{"compound": "TaNb3AsP3", "space_group": "Pmm2", "method": "r2SCAN", "density of states within about 0.2 eV of the Fermi energy [states/eV per atom]": 0.116}
{"compound": "ScBiO3", "space_group": "Cc", "system": "-1.5% isotropic strain within the (001) plane", "method": "PBE0", "calculated lowest direct bandgap [eV]": 4.878, "strain energy Es [meV atom⁻¹]": 3.274, "half-trace of the in-plane stress tensor (compression negative) [GPa]": -2.568}
{"compound": "2H-tantalum(IV) sulfide", "space_group": "P6_3/mmc", "lab value": "volume 19.18 Å³/atom (diffraction)", "method": "LDA", "atomic volume [Å3/atom]": 18}
{"compound": "AuAg", "space_group": "P-3m1", "method": "LDA", "density of states within about 0.2 eV of the Fermi energy [states/eV per atom]": 0.303, "average band velocity magnitude at EF [10⁵ m/s]": 12.20}
{"compound": "CsScTe2", "space_group": "C2/c", "method": "PET-OMAD-S (machine-learned potential)", "Hill shear modulus [GPa]": 5.06, "Hill Young's modulus EH [GPa]": 12.95, "highest Γ-point phonon frequency of the simulation cell [cm-1]": 309.2, "Poisson's ratio (Voigt–Reuss–Hill average)": 0.278, "polycrystalline longitudinal sound velocity [km/s]": 1.994, "polycrystalline transverse sound velocity [km/s]": 1.105}
{"compound": "Cs2AgRhCl6", "space_group": "Fm-3m", "method": "PET-OMat-S (machine-learned potential)", "Hill shear modulus [GPa]": 8.76, "Hill Young's modulus EH [GPa]": 23.75, "elastic stiffness coefficient c11 [GPa]": 34.15, "elastic stiffness coefficient c12 [GPa]": 24.19, "elastic stiffness coefficient c44 [GPa]": 12.77, "Poisson's ratio (Voigt–Reuss–Hill average)": 0.356}
{"compound": "RuPdAs", "space_group": "F-43m", "method": "PBEsol", "lowest zone-center optical phonon frequency (negative if imaginary) [cm-1]": 212.1}
{"compound": "Al2AsSb", "space_group": "Pmn21", "system": "at 3 GPa", "method": "r2SCAN", "lowest zone-center optical phonon frequency (negative if imaginary) [cm-1]": 45.77, "lattice thermal conductivity (κxx + κyy + κzz)/3 at 300 K [W/m·K]": 34.51, "isotropic average of the lattice thermal conductivity tensor at 300 K in the absence of isotopic disorder [W/m·K]": 35.08}
{"compound": "SrMg4S5", "space_group": "C2/m", "method": "PBEsol", "static relative permittivity": 18}
{"compound": "In2PtAg", "space_group": "P4/mmm", "method": "HISS+SOC", "density of states within about 0.2 eV of the Fermi energy [states/eV per atom]": 0.237}
{"compound": "Cd4ZnSe2Te3", "space_group": "Imm2", "method": "r2SCAN", "lowest zone-center optical phonon frequency (negative if imaginary) [cm-1]": 30.13}
{"compound": "AgAlSTe", "space_group": "I2_12_12_1", "method": "r2SCAN", "atomic volume [Å3/atom]": 26}